At the DFT (PBEsol) level, Sc2Cu2Al2InSn (space group Cmmm) (+1.5% biaxial strain in the (100) plane) shows an average volume per atom of 17.7 Å^3/atom.
According to DFT (r2SCAN), SrAg2GeS2Se2 (space group P1) (-2% biaxial strain in the (010) plane) has an average volume per atom of 24.0 Å^3/atom.
According to DFT (PBEsol), AgCu7 (space group P-6m2) has an average volume per atom of 13.3 Å^3/atom.
At the SCAN level, A15 Cr3Ru (space group Pm-3n) shows an average volume per atom of 11.8 Å^3/atom.
According to hybrid DFT (HSE06), Pd7Ag (space group Fm-3m) has an average volume per atom of 15.2 Å^3/atom.
At the r2SCAN+SOC level, Zr3Ir2RhIn3 (space group P-62m) shows an average volume per atom of 18.8 Å^3/atom.
According to MACE-MPA-0 (machine-learned potential), CuBiOTe (space group P4/nmm) has an average volume per atom of 20.0 Å^3/atom.
At the r2SCAN+D3(BJ) level, C12H4N4S3 (space group Pna21) shows an average volume per atom of 12.2 Å^3/atom. Experimentally, it has a volume of 12.41 Å³/atom (173 K, diffraction).
At the BEEF-vdW level, Be4FeGe (space group F-43m) shows an average volume per atom of 9.0 Å^3/atom.
According to DFT (LDA), TiV2NbO8 (space group P2/m) has an average volume per atom of 10.1 Å^3/atom.
At the DFT (r2SCAN) level, Zr4N2O5 (space group I4cm) shows an average volume per atom of 12.0 Å^3/atom.
According to DFT (PBEsol), RuCoPbO6 (space group P312) (-2.25% uniaxial strain along [0001]) has an average volume per atom of 11.8 Å^3/atom.
According to MS1, MgY2O4 (space group Cmce) has an average volume per atom of 12.4 Å^3/atom.
According to CHGNet 0.3.0 (machine-learned potential), TaMoAuAl5 (space group Pmm2) (remark: doubtful: it relaxed to a cell whose proportions differ from the given one's by over 8%) has an average volume per atom of 15.8 Å^3/atom.
According to DFT (PBEsol), V2PdAsS4 (space group P312) has an average volume per atom of 15.8 Å^3/atom.
According to DFT (LDA), W (space group Cccm) has an average volume per atom of 15.7 Å^3/atom. In the lab, W (Im-3m) shows a volume of 15.85 Å³/atom (298 K, diffraction).